ScTaO4 (Cmmm) | r2SCAN | formation energy: -3.43 eV per atom
beta-Nb2N (P-31m) | PBEsol | formation energy: -1.07 eV per atom; vs measured: formation enthalpy -255.6 kJ/mol (298.15 K, combustion bomb calorimetry)
ZrSn2Se4 (Pbam) | r2SCAN+rVV10 | formation energy: -0.91 eV per atom
CuHf6N4 (Cmcm) | r2SCAN | formation energy: -1.50 eV per atom